## HfMnCuS4 in No. 74
r2SCAN results
remark: without LO-TO splitting
maximum zone-center phonon frequency (no LO-TO splitting): 389 1/cm

## ZnSeO3·H2O in No. 14
r²SCAN+rVV10 results
remark: without LO-TO splitting
maximum zone-center phonon frequency (no LO-TO splitting): 3551 1/cm

## C12H8Cl2N2Pb in No. 15
r²SCAN+rVV10 results
remark: without LO-TO splitting
maximum zone-center phonon frequency (no LO-TO splitting): 3166 1/cm

## collinsite (Ca2Mg(PO4)2·2H2O)
r2SCAN results
remark: without LO-TO splitting
maximum zone-center phonon frequency (no LO-TO splitting): 3209 1/cm

## 4H-zinc(II) selenide in No. 186
r2SCAN results
remark: without LO-TO splitting
maximum zone-center phonon frequency (no LO-TO splitting): 237 1/cm
experiment: ZnSe (zinc blende, F-43m): highest zone-centre phonon 205 cm⁻¹ (powder, 300 K, Raman scattering)

## beta-tantalum metal in No. 136
r2SCAN results
remark: without LO-TO splitting
maximum zone-center phonon frequency (no LO-TO splitting): 234 1/cm

## gypsum (CaSO4·2H2O)
r²SCAN+rVV10 results
remark: has imaginary modes; without LO-TO splitting
maximum zone-center phonon frequency (no LO-TO splitting): 3679 1/cm

## Heusler SnNi2Sc
r2SCAN results
remark: without LO-TO splitting
maximum zone-center phonon frequency (no LO-TO splitting): 248 1/cm